First-principles data

Crystal & Symmetry & Case & Functional & Remark & Result & observed \\
\hline
diyttrium triselenide & - & two-dimensional (2D) nanosheet, keeping the Bi$_2$Se$_3$ lattice & PBE & - & mean distance to the nearest neighbour 2.822 Å; height between the outermost atoms 6.418 Å; mean distance from the Y site to its 6 nearest neighbours 2.909 Å & - \\
hexagonal diamond Si & P63/mmc & - & GW (G0W0 from LDA) & - & calculated smallest direct gap 1.664 eV & Si (Fd-3m): smallest direct gap = 3.4 eV (300 K) \\
In2Ga2SbBi3 & Pm & -3.6% biaxial strain in the (001) plane & PBEsol & doubtful & density of states within about 0.2 eV of the Fermi level 0.367 states/eV per atom & - \\
orthorhombic barium indium oxide & Ima2, no. 46 & - & LDA & doubtful: it includes the strain energy of another functional's geometry & energy of formation -2.39 eV per atom & - \\
B1 barium monotelluride & - & +3.6% strain applied along the [001] axis & PBEsol & without LO-TO splitting & top optical phonon 100 cm⁻¹ & - \\
orthorhombic perovskite barium metatitanate & - & +1.5% strain applied along the [001] axis & PBEsol & - & longest distance from O to its first shell of neighbours 1.980 Å; mean transverse strain -0.185 % & - \\
InGa3TeSe3 & P3m1 & - & r2SCAN+D3(BJ)-ATM & without LO-TO splitting & top optical phonon 297 cm⁻¹ & - \\
monoclinic Sn$_2$Te$_2$SeS & Pm, no. 6 & - & r²SCAN & - & energy of formation -0.24 eV per atom & - \\
tetragonal SnGeSi$_6$ & P$\bar{4}$2m, no. 111 & at a pressure of 1 GPa & PBE & without LO-TO splitting & top optical phonon 465 cm⁻¹ & - \\
stishovite (SiO2) & P42/mnm & +1.2% uniaxial strain along [110] & BKS (force field) & - & volume 7.7 Å³ per atom & unstrained SiO2 (P42/mnm): volume = 7.76 Å³/atom (diffraction) \\
moly disulfide & - & two-dimensional (2D) nanosheet, +0.8% in-plane biaxial strain & PBEsol & - & energy relative to the unstrained cell 1.683 meV/atom; mean in-plane stress, positive in tension 1.346 N/m & - \\
rhombohedral MgPbSSe & R3m, no. 160 & (11$\bar{2}$0)-plane biaxial strain: -1.6% & PBE & - & lattice constant a 4.002 Å; lattice constant c 19.97 Å; density 6.070 g/cm³; mean distance to the nearest neighbour 2.742 Å; shortest distance from Se to its first shell of neighbours 2.748 Å; longest distance from Se to its first shell of neighbours 3.026 Å & - \\
Hf3TiO8 & I-42m & - & PBE & - & calculated band gap 3.35 eV & - \\
trigonal ZrSnSe$_4$ & P$\bar{3}$m1, no. 164 & (0001)-plane biaxial strain: +2.4% & PBE+D3(BJ) & - & volume 25.6 Å³ per atom & - \\
FeB-type titanium monosilicide & - & -1% strain applied along the [010] axis & PET-OMat-S (machine-learned potential) & - & energy relative to the unstrained cell 0.845 meV/atom; uniaxial stress, positive in tension -1.826 GPa & - \\
Zn2SnSiO6 & R3 & - & MACE-MPA-0+D3(BJ) (machine-learned potential) & without LO-TO splitting & top optical phonon 677 cm⁻¹ & - \\
Zn5C2Te & P-62m & -1% biaxial strain in the (0001) plane & MACE-MPA-0+D3(BJ) (machine-learned potential) & without LO-TO splitting & top optical phonon 601 cm⁻¹ & - \\
PdHgPb4 & I422 & +2% uniaxial strain along [001], other dimensions held & PBE & - & density of states within about 0.2 eV of the Fermi level 0.422 states/eV per atom; energy relative to the unstrained cell 2.382 meV/atom; uniaxial stress, positive in tension 1.417 GPa & - \\
hexagonal Fe$_2$AsI & P$\bar{6}$m2, no. 187 & - & PBEsol & doubtful & lattice constant c 5.850 Å; mean distance from the I site to its 6 nearest neighbours 2.813 Å & - \\
trigonal HfZr$_3$V$_2$N$_6$ & P$\bar{3}$m1, no. 164 & - & PBE & doubtful & energy of formation -1.16 eV per atom & - \\
β-GaAlO$_3$ & - & (001)-plane biaxial strain: -0.75% & PBEsol+D3(BJ) & - & calculated band gap 3.29 eV & GaAlO3 (alloy, R-3c): band gap = 6.45 eV (film, XPS energy-loss onset) \\
B2 rubidium chloride & - & +3.6% [110] uniaxial strain, lateral dimensions fixed & LDA (VWN) & - & calculated band gap 4.48 eV & unstrained RbCl (Fm-3m): band gap = 8.3 eV \\
cubic Ba$_2$ZrSnO$_6$ & Fm$\bar{3}$m, no. 225 & keeping the Ba$_2$TiSnO$_6$ lattice & PBEsol & - & calculated band gap 4.84 eV & unstrained BaZr0.5Sn0.5O3 (alloy, Pm-3m): band gap = 4.2 eV (UV-vis diffuse reflectance at room temperature) \\
monoclinic Al$_3$B$_5$N$_8$ & Pm, no. 6 & - & PBE+D3(BJ) & - & energy of formation -0.78 eV per atom & - \\